Computed values

Pb4SSe3 (P-6m2)
functional: DFT (LDA)
computed min. direct gap: 1.038 eV

monoclinic SiGe (P2_1, monoclinic)
functional: DFT-PBE
computed min. direct gap: 0.598 eV

rutile NiF2
functional: DFT-PBE
computed min. direct gap: 1.306 eV
experimental value: band gap 9.0 eV

vacancy-ordered double perovskite Cs2PtCl6 (Fm-3m, cubic), biaxial ε∥ = -0.75%, (001) plane
functional: HSE06@PBE
computed min. direct gap: 3.371 eV
experimental value: unstrained Cs2PtCl6 (Fm-3m): optical gap 2.16 eV (powder)

h-WO3 (P6/mmm, hexagonal), +1% strain along the [11-20] axis, no transverse cell relaxation
functional: HSE06@PBE
computed min. direct gap: 2.859 eV
experimental value: unstrained WO3 (P21/c): smallest direct gap 3.5 eV (direct optical gap, photoelectrochemical)

orthorhombic ZrGe2SiO8 (Pmmm, orthorhombic)
functional: PBE0@PBE
computed min. direct gap: 3.850 eV

tetragonal Li4AgBr5 (I4/mmm, tetragonal), P = 1 GPa
functional: B3LYP
computed min. direct gap: 5.059 eV

rhombohedral Zn2ScAl3O8 (R-3m, rhombohedral)
functional: DFT-PBEsol
computed min. direct gap: 3.563 eV

rhombohedral AgCu3O2 (R-3m, rhombohedral), P = 4 GPa
functional: B3LYP
computed min. direct gap: 2.359 eV

Ba2LaTaO6 (R-3), +1.5% biaxial strain in the (0001) plane
functional: DFT-PBE
computed min. direct gap: 3.727 eV

NiO2, isolated sheet, strained -1.5% along both in-plane axes
functional: WC
computed min. direct gap: 1.483 eV

wurtzite CdTe (P63mc), +1.5% uniaxial strain along [1-100]
functional: DFT-r2SCAN
computed min. direct gap: 1.156 eV
experimental value: CdTe (P63mc): band gap 1.47 eV (film, UV-Vis absorption)

monoclinic InAlO3 (C2/m, monoclinic), P = 4 GPa
functional: HSE06@PBE
computed min. direct gap: 4.322 eV

monoclinic InGa4AlSb6 (Cm, monoclinic)
functional: DFT (LDA)
remark: doubtful: the gap is so narrow that the bands may be crossed or inverted
computed min. direct gap: 0.031 eV

tetragonal Ba2PbSn3O9 (P4/mmm, tetragonal), +1% [100] uniaxial strain
functional: SCAN
computed min. direct gap: 2.216 eV

marcasite FeS2 (Pnnm)
functional: GW (G0W0@PBE)
computed min. direct gap: 1.321 eV

monoclinic SiO2 (Cc, monoclinic), -2.4% [010] uniaxial strain
functional: rev-vdW-DF2
computed min. direct gap: 5.495 eV
experimental value: unstrained SiO2 (P42/mnm): optical gap 8.75 eV (single crystal, 290 K, optical absorption threshold)

Ruddlesden-Popper Ba2PbO4 (I4/mmm, tetragonal)
functional: DFT-PBE
computed min. direct gap: 1.840 eV

Pb2SSe, isolated sheet
functional: WC
computed min. direct gap: 1.391 eV

InGaN2 (P3m1)
functional: PBE0
computed min. direct gap: 2.135 eV
experimental value: In0.5Ga0.5N (alloy, wurtzite, P63mc): band gap 1.75 eV (film, 295 K, optical absorption)

CdMg5O6 (Cm)
functional: HSE06@PBE
computed min. direct gap: 3.505 eV

cubic Cs2TiCl6 (Fm-3m, cubic), keeping the Cs2ZrCl6 lattice
functional: DFT-PBE
computed min. direct gap: 2.262 eV

HfTi3O8 (C222), -2% biaxial strain in the (001) plane
functional: DFT-HSE06
computed min. direct gap: 3.684 eV

trigonal CuI (P-3m1, trigonal)
functional: r2SCAN+D3(BJ)
computed min. direct gap: 2.143 eV
experimental value: CuI (zincblende, F-43m): band gap 3.1 eV